Li$_2$SnMoO$_6$ (space group No. 148) by PBEsol+U -> elastic stiffness c33 210.0 GPa, elastic stiffness c44 88.57 GPa
CdZn$_3$S$_4$ (space group No. 156), under uniaxial strain of +1.6% in the [0001] direction by PBEsol0 -> computed band-gap energy 3.08 eV [lab value: Cd0.25Zn0.75S (alloy, P63mc): band gap 3.2 eV (film, optical absorption)]
CrZrHfN$_3$ (space group No. 107) by BLYP -> enthalpy of formation -1.50 eV atom⁻¹
Cd2AsI (space group R3m) by PBE+D3(BJ) (remark: doubtful) -> elastic stiffness c44 2.66 GPa, ν (Hill average) 0.390, longitudinal sound velocity v$_l$ (polycrystalline) 2.566 km/s, S-wave velocity of the polycrystalline material 1.090 km/s, Debye temperature from elastic constants 114.4 K
La$_3$Pt$_3$Sb$_4$ (space group No. 220), in the unit cell of La$_3$Pt$_3$Bi$_4$ by DFT-PBEsol -> density of states N(E) averaged over approximately E$_F$ ± 0.4 eV 0.814 states/eV per atom
InB3N4 (space group Imm2) by PBE+D3(BJ) -> cell volume per atom 11.4 Å3/atom
MgIn$_2$S$_4$ (space group No. 227) by DFT-PBEsol -> conduction-band effective mass 0.38 m0
bilayer iridate Sr$_3$Ir$_2$O$_7$ (space group No. 68), under uniaxial strain of +2% in the [100] direction by DFT-r2SCAN -> cell volume per atom 13.3 Å3/atom